DFT results

Q: What does r2SCAN give for MnP-type MoAs (space group Pnma) (remark: doubtful: two programs disagree under PBEsol)?
A: The extinction coefficient at 589 nm is 2.447.

Q: What does r2SCAN give for V3Cr4 (space group R-3) (under 5 GPa pressure)?
A: The density of states within about 0.4 eV of the Fermi level is 0.839 states/eV per atom.

Q: What does HSE06 give for SrHOI (space group P63mc)?
A: The mean electron mass is 0.34 electron masses.

Task: estimate the v2-sregTM result for cubic perovskite SrTaO3 (space group Pm-3m) (biaxially strained by +1.5% in the (110) plane).
Answer: density of states within about 0.2 eV of the Fermi level 0.238 states/eV per atom

Q: What does LDA give for Ta5Se4 (space group I4/m)?
A: The density of states within about 0.2 eV of the Fermi level is 0.505 states/eV per atom.

Task: estimate the PET-OMat-S+D3(BJ) (machine-learned potential) result for α-Zn3P2 (space group P42/nmc) (-2.4% uniaxial strain along [001]).
Answer: volume 18 Å³ per atom
Experiment gives unstrained Zn3P2 (P42/nmc) a volume of 18.59 Å³/atom (diffraction).

Task: estimate the r2SCAN+D3(BJ)+SOC result for La4Y2Ge3Se3 (space group Cm).
Answer: computed band gap 0.0 eV

Q: What does WC give for LaMoN3 (space group P21/m) (+1% biaxial strain in the (001) plane)?
A: The computed band gap is 1.3 eV.

Q: What does PBEsol give for Bi2Si3O9 (space group P6_3/m) (ε_[1-100] = +1.2%, uniaxial)?
A: The mean electron mass is 0.85 electron masses.

Task: estimate the PBEsol+SOC result for Co2Al (space group P63/mmc) (on the lattice of Pd2Al).
Answer: density of states within about 0.2 eV of the Fermi level 2.108 states/eV per atom, largest spin moment on one atom 1.593 μB and largest orbital moment on one atom, in size 0.161 μB

Q: What does PBEsol give for Ta2Mo5Co (space group Pmmm)?
A: The lowest optical phonon at the zone centre (negative if imaginary) is 92.08 cm⁻¹.

Q: What does PBEsol give for Mn3CoGa4 (space group P4/mmm)?
A: The density of states within about 0.2 eV of the Fermi level is 0.447 states/eV per atom, the spin polarisation near the Fermi level is -22.31 % and the largest spin moment on one atom is 2.424 μB.

Task: estimate the PBEsol result for strontium digallide (space group P6/mmm) (ε_[1-100] = +1.5%, uniaxial) (remark: without LO-TO splitting).
Answer: top optical phonon 222 cm⁻¹

Task: estimate the MACE-MPA-0 (machine-learned potential) result for Ta3Mn8Hg (space group P3m1).
Answer: bulk modulus 194 GPa

Q: What does PET-OMat-S (machine-learned potential) give for Nb4W2Mo3 (space group P-3m1)?
A: The bulk modulus is 224 GPa.

Task: estimate the optB88-vdW result for YCu (space group Cmcm).
Answer: density of states within about 0.2 eV of the Fermi level 0.851 states/eV per atom and mean Fermi velocity 3.165 10⁵ m/s